* Mg4HfSnO8 (F-43m): DD-r2SCANH calculated widest DOS gap near the Fermi level E_F 5.925 eV, calculated E_gap (HOMO-LUMO) 5.925 eV
* TiSiO4, (010) film, about 9 Å thick (on the ordered crystal's own axes), with Se for the outermost O: HISS (remark: doubtful: the run may have ended in a false, metastable or unconverged electronic or spin state) magnetization M 0.05 Bohr magnetons per atom
* Ir7Ta (Fm-3m), Ta_Ir (q = 0) (next to 10 Ir and 2 Ta), Ir-rich case, periodic cell with 32 atoms: OFR2 (remark: doubtful: it includes the strain energy of another functional's geometry) defect formation enthalpy ΔH_f 1.57 eV
* NbTa2VC4 (R3m), Vac_Nb (q = 0), supercell of 32 atoms: DFT-r2SCAN density of states within about 0.4 eV of the Fermi energy 0.335 states/eV per atom
* Au6Zr2Sc(0 1 0) (C2/m), 15.3-Å-thick slab: DFT-r2SCAN density of states within about 0.2 eV of the Fermi energy 0.433 states/eV per atom
* ScHfTe4 (P2/m): r2SCAN+D3(BJ) density of states within about 0.4 eV of the Fermi energy 0.370 states/eV per atom
* Co2Fe3(1 1 0) (P4/mmm), 7.9-Å-thick slab: r2SCAN+rVV10 magnetization M 2.45 Bohr magnetons per atom
* sodalite-type Al6Ca4O13, Na_Al, 1 in every 12 substituted: B3LYP calculated widest DOS gap near the Fermi level E_F 3.882 eV, calculated E_gap (HOMO-LUMO) 1.232 eV, net spin magnetic moment per cell 2 Bohr magnetons, largest atomic spin magnetic moment 0.405 Bohr magnetons
* Mo4Nb3Ti (Pmmm), vanadium incorporated on the niobium sublattice (site 1 of 2), 1 in every 12 substituted: DFT-PBEsol ΔE_sub 0.21 eV
* ordered Ga0.25Al0.75P (Pmm2), Al_Ga (q = 0), -0.75% biaxial strain in the (100) plane (cubic {110}), 32-atom supercell: GW (G₀W₀@HSE06) calculated widest DOS gap near the Fermi level E_F 2.184 eV, calculated E_gap (HOMO-LUMO) 2.184 eV
* In2Ba3AsP3 (Cm): DFT-r2SCAN mean nearest-neighbor distance d_NN(As) 2.585 Å, mean nearest-neighbor distance d_NN(P) 2.614 Å
* Nb2Si(1 0 0) (I4/mcm), 9.2-Å-thick slab: MVS density of states within about 0.2 eV of the Fermi energy 0.753 states/eV per atom
* AgAu2 (I4/mmm), B_i (q = 0), supercell of 27 atoms: optPBE-vdW density of states within about 0.4 eV of the Fermi energy 0.302 states/eV per atom
* MgSc4Ag5 (P4/mmm), (101) surface, 9.8 Å film: PET-OMat-S (machine-learned potential) γ_surf 1.18 J m-2
* HfS3 (P21/m), Lu_Hf, 1 in every 8 substituted: r2SCAN+D3(BJ) (remark: doubtful: the moment doesn't fit the electron count, so bands are partly filled on this k-mesh) net spin magnetic moment per cell 0.876 Bohr magnetons, largest atomic spin magnetic moment 0.071 Bohr magnetons
* PdRb2I6 (I4/m): DFT-HSE06 ΔE_f -0.93 eV atom⁻¹
* PtSnHfS6 (P3m1), Ge_Sn, 1 in every 4 substituted: rVV10 ΔE_sub 0.66 eV
* ZrZn2F8(0 0 1) (C2/m), 12.8-Å-thick slab: optB86b-vdW IP 8.47 eV
* Al9MoNbTa (Cm), V_Al (q = 0) (next to 8 Al, 2 Nb and 2 Ta), supercell size: 36 atoms, reference: pure elements: PET-OMat-S (machine-learned potential) defect formation enthalpy ΔH_f 1.71 eV
* Hf4Cr3C2N5 (R3m), Zr substituting for Hf (site 3 of 4), 25% Zr: PBEsol+DMFT maximum long-time d-shell magnetic moment in the paramagnetic phase 2.237 Bohr magnetons, highest instantaneous on-site magnetic moment of the d electrons 2.640 Bohr magnetons
* Pt3RhSb8 (R-3), V_Sb (q = 0) (next to 3 Pt and 1 Sb), supercell of 24 atoms: DFT-r2SCAN density of states within about 0.4 eV of the Fermi energy 0.378 states/eV per atom
* In7NP6 (Imm2), V_In (q = 0) (site 3 of 4), supercell size: 28 atoms, reference: pure elements: PBEsol+D3(BJ) (remark: doubtful: it includes the strain energy of another functional's geometry) defect formation enthalpy ΔH_f 4.78 eV
* AlGa4Ag3Ca2 (P-4m2), V_Ag (q = 0) (8-fold site), supercell size: 30 atoms, reference: pure elements: DFT-HSE06 (remark: doubtful: it includes the strain energy of another functional's geometry) defect formation enthalpy ΔH_f 1.14 eV
* CrMoV2(1 1 0) (Fm-3m), 8.4-Å-thick slab: MS0 E_vac − E_F 4.65 eV
* IrCuS2 (R-3m): OFR2 calculated smallest direct gap 1.245 eV
* ordered RbMg0.5Cd0.5F3 (P4/mmm), V_Rb (q = 0), supercell of 40 atoms: DFT-PBEsol (remark: doubtful) net spin magnetic moment per cell 0.239 Bohr magnetons, largest atomic spin magnetic moment 0.030 Bohr magnetons
* Al2Ca2O5 (Fmmm): DFT-r2SCAN lattice constant a 7.439 Å, b 7.617 Å, c 14.45 Å
* Ga2Co (P21/m), Cd_Ga (11-fold site), 1 in every 24 substituted: optB88-vdW (remark: doubtful: it includes the strain energy of another functional's geometry) ΔE_sub 0.77 eV
* TiNH (P4/nmm): DFT-r2SCAN density of states within about 0.4 eV of the Fermi energy 0.210 states/eV per atom
* Ti2TaSi3 (P2/m), V_Si (q = 0) (next to 4 Si, 4 Ta and 4 Ti), supercell of 36 atoms: SG4 density of states within about 0.4 eV of the Fermi energy 0.629 states/eV per atom
* BiKS2(10-10) (P-3m1), 14.0-Å-thick slab: TPSS calculated bandgap energy 1.66 eV; vs measured: BiKS2 (R-3m): optical gap = 1.55 eV (at room temperature, by diffuse reflectance, on a powder)
* SnGeSi4 (Pm), B substituting for Si (site 4 of 8), 1 in 16: DFT-PBEsol calculated E_gap (HOMO-LUMO) 0.000 eV